Computed values

Formula & Space group & Case & Functional & Remark & Electron affinity (EA) [eV] & lab value \\
\hline
orthorhombic In2AlSb2As & Imm2 & (100) slab, 8.8 Å slab & PBEsol & - & 3.94 & - \\
tetragonal SnSiO4 & P-421m & (100) slab, 8.9 Å slab & HSE06@PBE & - & 5.32 & - \\
lautite (CuAsS) & Pnma & (100) slab, 17.1 Å slab & PBE & - & 4.26 & - \\
rhombohedral boron nitride & - & isolated sheet, 2 ML & rev-vdW-DF2 & doubtful & 1.44 & BN (cubic, F-43m): electron affinity -0.3 eV \\
Pb2SSe & - & sheet & LDA & doubtful & 3.27 & - \\
gamma-InSe & R3m & sheet, 1 layer & HSE06 & - & 4.06 & InSe (layered, R3m): electron affinity 4.45 eV (few layers) \\
WMoS4 & C2/m & sheet, 1 layer & PBE0@PBE & - & 3.34 & - \\
stishovite (SiO2) & P42/mnm & (100) surface, 10.5 Å film & RPBE & - & 4.11 & SiO2 (amorphous): electron affinity 0.9 eV (300 K, approximate) \\